DFT results

Task: estimate the r2SCAN+D4 result for C₃H₄O₂Se (space group P2₁).
Answer: ρ 2.24 g/cm^3 and energy relative to competing phases 264 meV atom⁻¹

Task: estimate the DFT (PBE) result for NbCu₂CsS₄ (space group Ama2).
Answer: cell volume per atom 27 Å^3/atom

Q: What does r2SCAN meta-GGA give for ReCuPb₂O₆ (space group P-1)?
A: The ρ is 7.19 g/cm^3, the energy relative to competing phases is 7 meV atom⁻¹ and the atomization energy per atom is 4.82 eV per atom.

Q: What does DFT (PBE) give for LuSi₂ (lutetium disilicide) (space group I4₁/amd)?
A: The heat of formation is -0.5 eV per atom.

Q: What does HSEsol give for InLaSe₂ (space group Fm-3m)?
A: The calculated lowest direct bandgap is 1.04 eV, the ρ is 6.82 g/cm^3 and the energy relative to competing phases is 235 meV atom⁻¹.

Task: estimate the DFT (PBE) result for AlGaN₂ (space group Pna2₁).
Answer: cell volume per atom 11 Å^3/atom

Task: estimate the DFT (PBE) result for MnCoY₂O₆ (space group P2₁/c).
Answer: largest atom-resolved magnetic moment 2.47 μ_B, Js 0.00 T and energy gain of the FM state over the most stable alternative spin configuration -15 meV per magnetic atom

Q: What does r2SCAN+U give for Mn3Al2Ge3O12 (space group Ia-3d)?
A: The largest atom-resolved magnetic moment is 4.38 μ_B, the Js is 0.00 T and the energy gain of the FM state over the most stable alternative spin configuration is -3 meV per magnetic atom.

Task: estimate the HSE06 hybrid DFT result for BiRbF₄ (space group P-3m1).
Answer: calculated E_gap 6.2 eV

Q: What does PBE+U give for gamma-lithium iron dioxide?
A: The heat of formation is -1.9 eV per atom.
In the lab, LiFeO2 (alloy, Fm-3m) shows a formation enthalpy of -750.7 kJ/mol (solution calorimetry).

Q: What does r2SCAN+U give for Ni₂SrO₅ (space group P-1)?
A: The cell volume per atom is 12 Å^3/atom.

Q: What does r2SCAN meta-GGA give for Ta4AlC3 (space group P63/mmc)?
A: The ρ is 12.78 g/cm^3, the energy relative to competing phases is 4 meV atom⁻¹, the atomization energy per atom is 7.94 eV per atom and the electronic DOS g(EF) is 0.35 per eV per atom.
Experimentally, Ta4AlC3 (P63/mmc) has a density of 12.92 g/cm³ (α, theoretical density from lattice parameters).

Q: What does HSE06 hybrid DFT give for Be₁₁C₄N₂ (space group C2/m)?
A: The calculated E_gap is 2.5 eV.

Task: estimate the r2SCAN meta-GGA result for Ru₄LuSrGe₄ (space group P4/mmm).
Answer: calculated E_gap 0.0 eV

Task: estimate the r2SCAN+rVV10 result for Be₃MgKN₃ (space group P-31m).
Answer: shear modulus G 69 GPa and modulus of elasticity 171 GPa

Task: estimate the r2SCAN+U result for Ga3MoO6 (space group P21/m).
Answer: calculated lowest direct bandgap 2.11 eV

Q: What does r2SCAN meta-GGA give for MgLiNaSi (space group F-43m)?
A: The heat of formation is -0.1 eV per atom.

Task: estimate the r2SCAN+U result for Co₃Sr₂O₈ (space group P-1).
Answer: ρ 5.10 g/cm^3 and energy relative to competing phases 70 meV atom⁻¹

Task: estimate the r2SCAN meta-GGA result for Zr₂LuN₂ (space group P-3m1).
Answer: total magnetic moment per atom 0.1 μB/atom

Task: estimate the r2SCAN+U result for Fe₃KO₆ (space group C2/m).
Answer: heat of formation -1.5 eV per atom

Task: estimate the r2SCAN meta-GGA result for U2Hf3Ga3 (space group P63/mcm).
Answer: largest atom-resolved magnetic moment 1.90 μ_B, Js 0.00 T, magnitude of the spin polarization at the Fermi level 0.0 % and energy gain of the FM state over the most stable alternative spin configuration -12 meV per magnetic atom

Task: estimate the a Pourbaix diagram (r2SCAN, with tabulated energies of ions and oxides) result for Co3Ni2Be4P (space group P4/nmm) (pH: 7).
Answer: Gibbs free energy relative to the stable Pourbaix phases at 1.23 V and pH 7 4.23 eV per atom, atomic fraction lost to dissolution or gas evolution at pH 7 and 1.23 V (excluding O and H) 20 % and V(O-containing solid products)/V(parent) at pH 7, E = 1.23 V 2.6

Task: estimate the PBEsol+DMFT at 600 K result for Ba2Mn3Sb2O2 (space group I4/mmm) (double counting: following, kelvin: 600).
Answer: proportion of states on the magnetic ions at that gap's poorer edge 21 %

Q: What does r2SCAN+rVV10 give for UNa₂S₃ (space group C2/m)?
A: The cell volume per atom is 23 Å^3/atom.

Q: What does r2SCAN meta-GGA give for CuNaSe (space group P6₃/mmc) (gap: HSE06, wavelength: 808, thickness: 500)?
A: The calculated Kane energy at the minimum direct band gap is 4.02 eV.

Q: What does r2SCAN+U give for Na3Mn2O5 (space group P1)?
A: The ρ is 4.11 g/cm^3.

Q: What does r2SCAN+rVV10 give for BiLuSe₃ (space group C2/m)?
A: The total magnetic moment per atom is 0.0 μB/atom.

Task: estimate the r2SCAN meta-GGA result for PbGeS3 (space group Cmce).
Answer: total magnetic moment per atom 0.0 μB/atom

Q: What does r2SCAN+rVV10 give for Hg₃BaSe₄ (space group I222)?
A: The heat of formation is -0.8 eV per atom.

Task: estimate the r2SCAN meta-GGA result for SnTcTi₂ (space group Fm-3m).
Answer: shear modulus G 19 GPa and modulus of elasticity 55 GPa

Q: What does r2SCAN+U give for MnMoO₄ (manganese(II) molybdate) (space group I4₁md)?
A: The ρ is 5.50 g/cm^3 and the electronic DOS g(EF) is 0.032 per eV per atom.
As measured, MnMoO4 (α, C2/m) has a density of 4.05 g/cm³ (297 K, pycnometry).

Task: estimate the r2SCAN+U result for Mn₇K₆Sb₃O₁₈ (space group P1).
Answer: calculated E_gap 0.9 eV